Calculated properties

hafnium zirconium lead oxide (HfZr2PbO8) (No. 121), at 5 gigapascals by DFT (LDA) → calculated band-gap energy 2.25 eV
Cl2CrO2Sr2 (No. 139) by r2SCAN+rVV10 (remark: not the ground state) → calculated band-gap energy 1.38 eV
Sb2TeY3 (No. 164) by DFT-PBEsol → ρ(300 K) 21.4 μΩ cm
dysprosium vanadium oxide (DyV2O6) (No. 162) by DFT (r2SCAN) → formation energy -2.96 eV/atom
Ni2CuAl3 (Cmmm) by DFT (r2SCAN) → formation energy -0.55 eV/atom
indium aluminum nitride (In2AlN3) (No. 156), biaxially strained by -3% in the (0001) plane, cell otherwise fixed by hybrid DFT (HSE06) → calculated band-gap energy 1.44 eV
intermetallic LaCuAl2Ga (No. 107) by hybrid DFT (HSE06) → V/N 19.4 Å³/atom
A15 AuV3, biaxially strained by +2.4% in the (001) plane, cell otherwise fixed by hybrid DFT (HSE06) → ΔE vs. the undeformed cell 25.85 meV/atom, average in-plane stress (tensile positive) 11.54 GPa
intermetallic PdCuAl2 (No. 123), fixed PdCuZn2 cell by hybrid DFT (HSE06) (remark: without LO-TO splitting) → ω_max(Γ) 343 cm^-1
zinc yttrium oxide (ZnY2O4) (No. 227) by DFT (r2SCAN) → average electron effective mass 0.37 mₑ
TiNbO4 (I-4m2), +2% uniaxial strain along [001] by hybrid DFT (HSE06) → calculated band-gap energy 0.00 eV
rubidium lead thallium bromide (RbPbTlBr6) (No. 149) by PBEsol+D3 (remark: doubtful: it relaxed to a cell whose proportions differ from the given one's by over 8%) → average electron effective mass 0.61 mₑ
intermetallic DyTi2Co2 (No. 139), -0.75% [100] uniaxial strain by BEEF-vdW → magnetization M 0.96 μB/atom
intermetallic TaIr2Cu (No. 139), biaxially strained by +1.6% in the (001) plane, cell otherwise fixed by PET-MAD-S 1.6 (machine-learned potential) → lowest zone-center optical phonon frequency (negative if imaginary) 123.4 cm^-1
Si3Ni2 (Immm), on the lattice of Al3Ni2 by BEEF-vdW → density of electronic states g(E) within roughly 0.2 eV on either side of the Fermi level 0.536 states/eV per atom
MoPt2-type Pt2V (No. 71) by DFT (r2SCAN) → formation energy -0.60 eV/atom [experiment: formation enthalpy -0.3856 eV/atom (direct synthesis calorimetry at 1473 K)]
half-Heusler GeIrNb by PET-MAD-S 1.6 (machine-learned potential) → lowest zone-center optical phonon frequency (negative if imaginary) 189.5 cm^-1
rhombohedral Al4C3, -1% (10-10) biaxial strain by DFT (r2SCAN) → ΔE vs. the undeformed cell 2.795 meV/atom, average in-plane stress (tensile positive) -3.956 GPa
ordered Cd0.375Hg0.25Zn0.375S (No. 156) by hybrid DFT (HSE06) → V/N 23.5 Å³/atom
intermetallic Ir2CuAl4 (No. 166), shear strain of +0.75% between the [1-100] and [11-20] directions by DFT-PBEsol → lowest zone-center optical phonon frequency (negative if imaginary) 69.74 cm^-1
intermetallic Zr2Cd3 (No. 129) by DFT-PBEsol → lowest zone-center optical phonon frequency (negative if imaginary) 40.95 cm^-1
ordered ZrGe0.5Si0.5O4 (No. 12) by rigid-ion Morse (force field) → V/N 10.8 Å³/atom
V2MoRh (Fm-3m) by SG4 (remark: doubtful) → ⟨vF⟩ 2.593 10⁵ m/s
RuGa2 (Fddd), +2% biaxial strain in the (100) plane by DFT-PBEsol (remark: without LO-TO splitting) → ω_max(Γ) 273 cm^-1